First-principles data

1. Ag3Cu3AlSn in Pm, neutral Sn-site vacancy (V_Sn), 32-atom cell: r2SCAN density of states N(E) averaged over approximately EF ± 0.4 eV 0.293 states/eV per atom
2. ordered Si0.5Ge0.5 in R-3m: MS2 calculated VBM–CBM gap 0.7 eV [observed: Si0.5Ge0.5 (alloy, amorphous): optical gap = 1.45 eV (film, hydrogenated a-Si,Ge:H, about 50 at.% Ge, glow discharge, Tauc plot)]
3. In3AlGaP5 in Cm, (010) surface, 8.1 Å film: r2SCAN+rVV10 calculated VBM–CBM gap 1.6 eV
4. PdNiGe2 in Pmm2: PET-OMat-S (machine-learned potential) elastic stiffness c44 51.96 GPa, ν_VRH 0.363, polycrystalline longitudinal elastic wave velocity vl 4.422 km/s, vt (polycrystal) 2.052 km/s, Debye temperature from elastic constants 280.7 K
5. TiMoS2Te2 in P3m1, In substitutional on Ti (In_Ti), 1 in 4: PET-OMAD-S (machine-learned potential) (remark: doubtful: it includes the strain energy of another functional's geometry) substitutional energy 2.7 eV
6. Cu3TaSe3S in R3m: r2SCAN+rVV10 (remark: doubtful: it includes the strain energy of another functional's geometry) mixing energy relative to Cu3TaSe4 and Cu3TaS4 in the P-43m structure -2.385 meV/atom
7. MgCd3HgTe5 in Imm2: MACE-MPA-0 (machine-learned potential) E_form -0.5 eV per atom
8. MoSeTe in Pm, 2D form, 2 layers: PBE+D3(BJ) (remark: doubtful) WF 4.4 eV
9. BiSbSTe2 in R3m, Cl substitutional on S (Cl_S), 1 in 7: PBE+D3(BJ) substitutional energy 0.0 eV
10. LaCuOTe in P4/nmm: SevenNet-l3i5 (machine-learned potential) mean atomic volume 20 A^3/atom
11. orthorhombic GeSe, 2D form, 2 layers: PBE0@PBE conduction band minimum below the vacuum level 3.0 eV [observed: GeSe (Pnma): electron affinity = 4.27 eV (ionisation energy less the band gap)]
12. PtSn4 in Ccce, (001) slab, 13.1 Å film: PET-OMAD-S (machine-learned potential) surface energy per unit area 0.8 J/m²
13. InAlAsSb in R3m: PBE+D3(BJ) calculated VBM–CBM gap 0.0 eV
14. WC-type NbN, (11-20) slab, 8.9 Å film: PET-MAD-S 1.6 (machine-learned potential) surface energy per unit area 3.3 J/m²
15. ilmenite-type LiAsO3 in R-3: LDA lattice parameter a 4.822 Å, unit-cell parameter c 13.90 Å, ρ 4.622 g/cm³, avg. NN distance rNN 1.860 Å, minimum nearest-neighbour distance 1.833 Å [observed: a = 4.808, c = 14.21 Å (trigonal); LiAsO3 (C2/c): density = 3.66 g/cm³ (single crystal, pycnometry)]
16. Li3TlTe3 in Pm-3m, neutral Tl-site vacancy (V_Tl), 28-atom cell, from the pure elements: LDA (remark: doubtful: it includes the strain energy of another functional's geometry) defect formation energy 1.8 eV